First-principles data

We ran r²SCANh on WSb14O24 (space group #1) and found that its total magnetic moment per atom is 0.00 μB per atom.

When Zr6CN5 (space group #12) is calculated with phonons alone in r²SCAN, at 300 K, the electron MFP at 300 K from r²SCAN is 6.5 nm.

We ran HSE06 on KSbP2S6 (space group #4) and found that its computed E_gap is 3.11 eV. As measured, it has an optical gap of 2.9 eV (give or take 0.1, at room temperature, by diffuse reflectance, on a powder).

When a (01-12) slab of BiSn3Te4 (space group #166) is calculated with r²SCAN+rVV10, the surface energy σ is 0.33 J/m2.

When Mn3TeO6 (space group #148) is calculated with HSE06, on the structure from r²SCAN+U, of the electrons alone, at long wavelengths, the double refraction is 0.011 and the refractive index (RI) is 1.940.

We ran r2SCAN on a (110) slab of Rh2UO6 (space group #136) and found that its ionisation energy is 5.56 eV.

We ran r²SCAN+rVV10, for the best-conducting or the mean polarisation on Ba3Au2O (space group Cmcm) and found that its lowest plasmon energy ħω_p (highest-conductivity or averaged polarization) is 2.11 eV.

When B2 HfRh is calculated with r2SCAN, the mass per unit volume is 13.63 g/cc, the decomposition energy (negative if stable) is 71 meV per atom, the E_coh is 6.82 eV atom⁻¹ and the density of states at the Fermi level is 0.86 per eV per atom.

When Th3IrTe2 (space group #123) is calculated with r²SCAN, intrinsic part, bands filled at 300 K (remark: without its moments), the σ_SH (r2SCAN, spin ∥ spin current) is 226 ħ/e S/cm and the intrinsic spin Hall conductivity calculated with r²SCAN is -211 ħ/e S/cm.

When BeZnPb2As4 (space group #82) is calculated with r2SCAN, the total magnetic moment per atom is 0.00 μB per atom.

We ran TASK on sodalite-type Ca4Al6O13 and found that its computed smallest vertical gap minus fundamental gap at the TASK level is 0.02 eV.

When the (211) surface of Zr5AlPb2 (space group I4/mcm) is calculated with r2SCAN, the electron work function is 3.39 eV.

When Y2NiGe6 (space group Cmce) is calculated with r2SCAN, the total magnetic moment per atom is 0.00 μB per atom.

We ran r2SCAN on Ta3MnFe8 (space group R3m) and found that its incompressibility is 188 GPa.

When Ca2Ge3O8 (space group #12) is calculated with r2SCAN, the mass per unit volume is 4.67 g/cc, the decomposition energy (negative if stable) is 15 meV per atom and the E_coh is 5.30 eV atom⁻¹.

We ran r2SCAN on CaTb2S4 (space group #227) (remark: 4f levels left out) and found that its computed E_gap is 2.84 eV.